{"formula": "MgPb7Se8 (magnesium lead selenide)", "sg": "No. 12", "case": "Sb incorporated on the Se sublattice (site 4 of 4), 12.5% Sb-doped", "xc": "r2SCAN", "computed widest gap near the Fermi level [eV]": 0.462, "computed gap between filled and empty levels [eV]": 0.000}
{"formula": "palmierite-type Ba3Nb2O8", "case": "Se incorporated on the Nb sublattice, 1 out of 4", "xc": "SCAN+rVV10", "computed widest gap near the Fermi level [eV]": 2.155, "computed gap between filled and empty levels [eV]": 0.234}
{"formula": "Sc2AlNbO7 (scandium aluminum niobium oxide)", "sg": "No. 8", "case": "neutral vacant O site (site 4 of 5), calculated in a cell of 33 atoms", "xc": "HSE06", "computed widest gap near the Fermi level [eV]": 2.892, "computed gap between filled and empty levels [eV]": 2.757}
{"formula": "CaGa4O7", "sg": "C2/c", "xc": "evGW@r2SCAN", "computed widest gap near the Fermi level [eV]": 5.630, "computed gap between filled and empty levels [eV]": 5.630}
{"formula": "2H-stannic sulfide", "sg": "No. 164", "case": "Co incorporated on the Sn sublattice, 1 out of 9", "xc": "LDA", "computed widest gap near the Fermi level [eV]": 1.013, "computed gap between filled and empty levels [eV]": 0.000, "lab value": "undoped SnS2 (2H polytype, hexagonal layered, P-3m1): band gap = 2.48 eV (single crystal, 0 K, FTIR optical absorption)"}
{"formula": "strontium hafnium oxide (SrHfO3)", "sg": "No. 148", "case": "neutral vacant Sr site, calculated in a cell of 30 atoms", "xc": "vdW-DF2", "computed widest gap near the Fermi level [eV]": 4.552, "computed gap between filled and empty levels [eV]": 0.000, "lab value": "undoped SrHfO3 (cubic perovskite, Pm-3m): band gap = 6.1 eV"}
{"formula": "Mg2 S1 Te3 Zn2", "sg": "No. 6", "case": "neutral vacant Zn site (site 2 of 2), calculated in a cell of 32 atoms", "xc": "LDA", "remark": "doubtful: the moment doesn't fit the electron count, so bands are partly filled on this k-mesh", "computed widest gap near the Fermi level [eV]": 1.517, "computed gap between filled and empty levels [eV]": 0.000}
{"formula": "Ti2Fe3Sb2 (titanium iron antimonide)", "sg": "No. 160", "case": "Bi incorporated on the Sb sublattice (13-fold site), 1 out of 8", "xc": "LDA", "computed widest gap near the Fermi level [eV]": 0.569, "computed gap between filled and empty levels [eV]": 0.569}
{"formula": "huntite (CaMg3C4O12)", "case": "S incorporated on the O sublattice (site 2 of 3), 1 out of 24", "xc": "RS-DDH", "computed widest gap near the Fermi level [eV]": 6.797, "computed gap between filled and empty levels [eV]": 6.797}
{"formula": "stannite-type CuZn2InS4", "case": "Ga incorporated on the Zn sublattice, 1 out of 8", "xc": "HSE06", "computed widest gap near the Fermi level [eV]": 1.723, "computed gap between filled and empty levels [eV]": 0.000}
{"formula": "Ga4Al3P7 (gallium aluminum phosphide)", "sg": "No. 44", "case": "Si incorporated on the Ga sublattice (site 1 of 2), 1 out of 8", "xc": "r2SCAN", "computed widest gap near the Fermi level [eV]": 1.595, "computed gap between filled and empty levels [eV]": 0.000}
{"formula": "Cs2PdI2Cl4", "sg": "I4/mmm", "case": "K substituting for Cs, 1 in 8", "xc": "HSE06", "computed widest gap near the Fermi level [eV]": 1.697, "computed gap between filled and empty levels [eV]": 1.697}
{"formula": "O6 Pb1 Sr1 Te1", "sg": "No. 149", "case": "neutral Te self-interstitial, calculated in a cell of 27 atoms", "xc": "evGW0@r2SCAN", "computed widest gap near the Fermi level [eV]": 3.423, "computed gap between filled and empty levels [eV]": 3.423}
{"formula": "K2 Mo1 O3 S1", "sg": "No. 12", "case": "neutral Mo self-interstitial, calculated in a cell of 28 atoms", "xc": "HSE06", "computed widest gap near the Fermi level [eV]": 1.624, "computed gap between filled and empty levels [eV]": 0.755, "net spin moment of the cell [μB]": 2}
{"formula": "Pb7 S6 Se1", "sg": "No. 148", "case": "neutral vacant Pb site (next to 6 S), calculated in a cell of 28 atoms", "xc": "HSE06", "computed widest gap near the Fermi level [eV]": 1.168, "computed gap between filled and empty levels [eV]": 0.000}
{"formula": "aluminium orthovanadate (AlVO4)", "sg": "No. 216", "case": "Ge incorporated on the Al sublattice, 12.5% Ge-doped", "xc": "EV93", "computed widest gap near the Fermi level [eV]": 3.300, "computed gap between filled and empty levels [eV]": 0.000}
{"formula": "CsCdBiBr6 (cesium cadmium bismuth bromide)", "sg": "No. 149", "xc": "r2SCAN+D4", "computed widest gap near the Fermi level [eV]": 3.946, "computed gap between filled and empty levels [eV]": 3.946}
{"formula": "Ag2HgSnS4", "sg": "Pmn21", "case": "Se substituting for S (site 2 of 3), 1 in 16", "xc": "HSE06", "computed widest gap near the Fermi level [eV]": 1.022, "computed gap between filled and empty levels [eV]": 1.022, "lab value": "undoped Ag2HgSnS4 (wurtzite-stannite, Pmn21): band gap = 1.32 eV"}
{"formula": "ferroelectric orthorhombic hafnium(IV) oxide", "xc": "r2SCAN+D3(BJ)", "computed widest gap near the Fermi level [eV]": 4.961, "computed gap between filled and empty levels [eV]": 4.961, "lab value": "HfO2 (phase not stated): band gap = 5.93 eV"}
{"formula": "ScNbCo2Sb2 (scandium niobium cobalt antimonide)", "sg": "No. 31", "case": "neutral Sc-on-Nb antisite defect, calculated in a cell of 24 atoms", "xc": "HSE06", "remark": "doubtful", "computed widest gap near the Fermi level [eV]": 0.423, "net spin moment of the cell [μB]": 2}
{"formula": "Mg2 O1 S1", "sg": "No. 59", "case": "neutral Mg self-interstitial, calculated in a cell of 32 atoms", "xc": "DD-r2SCANH", "remark": "doubtful: the moment doesn't fit the electron count, so bands are partly filled on this k-mesh", "computed widest gap near the Fermi level [eV]": 3.161, "computed gap between filled and empty levels [eV]": 0.000, "net spin moment of the cell [μB]": 0.750, "largest spin moment on one atom [μB]": 0.143}
{"formula": "cubic zinc dioxide", "case": "Mg incorporated on the Zn sublattice, 6.25% Mg-doped", "xc": "PBEsol", "computed widest gap near the Fermi level [eV]": 2.282, "computed gap between filled and empty levels [eV]": 2.282, "lab value": "ZnO2 (Pa-3): band gap = 4.6 eV (nanostructure, optical absorption)"}
{"formula": "Al2 Hg1 Se1 Te3", "sg": "No. 1", "case": "S incorporated on the Se sublattice, 1 out of 5", "xc": "HSE06", "computed widest gap near the Fermi level [eV]": 1.963, "computed gap between filled and empty levels [eV]": 1.963}
{"formula": "Ga2Al3N5 (gallium aluminum nitride)", "sg": "No. 44", "case": "Zn incorporated on the Al sublattice (site 2 of 2), 1 out of 15", "xc": "BEEF-vdW", "computed widest gap near the Fermi level [eV]": 2.963, "computed gap between filled and empty levels [eV]": 0.000, "lab value": "Ga2Al3N5 (alloy, P63mc): band gap = 5.0 eV (film, 10 K, band-edge photoluminescence peak)"}
{"formula": "antiferroelectric lead(II) zirconate", "case": "Ga incorporated on the Pb sublattice (8-fold site), 1 out of 8", "xc": "LDA", "remark": "doubtful", "computed widest gap near the Fermi level [eV]": 1.129}
{"formula": "Cu2 Mg1 S4 Si1", "sg": "No. 31", "case": "Ti incorporated on the Si sublattice, 1 out of 4", "xc": "HSE06", "computed widest gap near the Fermi level [eV]": 2.468, "computed gap between filled and empty levels [eV]": 2.468, "lab value": "undoped Cu2 Mg1 S4 Si1 (Pmn21): band gap = 3.2 eV (powder, UV/Vis/NIR diffuse reflectance)"}
{"formula": "dimagnesium silicate (Mg2SiO4)", "sg": "No. 36", "xc": "LDA", "computed widest gap near the Fermi level [eV]": 4.750, "computed gap between filled and empty levels [eV]": 4.750, "lab value": "Mg2SiO4 (forsterite, Pnma): optical gap = 7.5 eV (single crystal, onset of absorption, possibly excitonic, band gap may be higher, optical transmission)"}
{"formula": "La2SnI2", "sg": "P-3m1", "case": "neutral Ar interstitial, 35-atom cell", "xc": "PBE0", "computed widest gap near the Fermi level [eV]": 1.242, "computed gap between filled and empty levels [eV]": 1.242}
{"formula": "Cu3 Nb1 S2 Te2", "sg": "No. 35", "case": "neutral Cu-on-Nb antisite defect, calculated in a cell of 32 atoms", "xc": "r2SCAN+D3(BJ)", "computed widest gap near the Fermi level [eV]": 0.924, "computed gap between filled and empty levels [eV]": 0.000}
{"formula": "Pb8 S5 Se1 Te2", "sg": "No. 10", "case": "neutral Se-on-Pb antisite defect (next to 4 S and 2 Te), calculated in a cell of 32 atoms", "xc": "HISS", "computed widest gap near the Fermi level [eV]": 1.102, "computed gap between filled and empty levels [eV]": 1.102}
{"formula": "Ag2 Si1 Te3", "sg": "No. 8", "case": "Hg incorporated on the Ag sublattice, 1 out of 12", "xc": "PBEsol", "computed widest gap near the Fermi level [eV]": 0.254, "computed gap between filled and empty levels [eV]": 0.000}
{"formula": "HfGe3Si2N8", "sg": "C2/m", "case": "neutral Hf-on-Ge antisite (6-fold site), 28-atom cell", "xc": "PBEsol", "computed widest gap near the Fermi level [eV]": 0.657, "computed gap between filled and empty levels [eV]": 0.657}